| Compound | Space group | Case | Method | Calculated E$_{gap}$ [eV] | measured |
|---|---|---|---|---|---|
| Ti$_2$GaC | R$\bar{3}$m, #166 | (11$\bar{2}$0) facet, 9.1 Å film | MS1 | 0.00 | - |
| GaAlNSb | Cc, #9 | (010) facet, 7.5 Å film | HISS+SOC | 1.45 | - |
| Sr$_2$PdAg | Fm$\bar{3}$m, #225 | (110) facet, 5.3 Å film | mTASK | 0.00 | - |
| Au$_3$Ag | I4/mmm, #139 | - | HISS | 0.00 | - |
| In$_3$Te$_2$ | R$\bar{3}$m, #166 | (11$\bar{2}$0) facet, 8.6 Å film | HSE06 hybrid DFT | 0.00 | - |
| ZrRu$_2$SiGe | I4mm, #107 | - | HSE06 hybrid DFT | 0.00 | - |
| LaZnGa$_3$ | P2$_1$/m, #11 | (001) facet, 22.8 Å film | HSE06 hybrid DFT | 0.00 | - |
| RbIO3 | Pmn21 | (100) surface, 12.6 Å film | MS1 | 3.71 | bulk RbIO3 (R3m): band gap = 4.0 eV (powder) |
| Sr$_2$Cu$_2$Zn | Immm, #71 | (100) facet, 6.3 Å film | HISS | 0.00 | - |
| CaInO2Cl | C2/m | (100) surface, 16.2 Å film | HISS | 4.08 | - |
| Ga$_4$NP$_2$As | Cm, #8 | - | DFT-LDA | 0.00 | - |
| TaCo$_3$ | I4/mmm, #139 | (100) facet, 5.4 Å film | BEEF-vdW | 0.00 | - |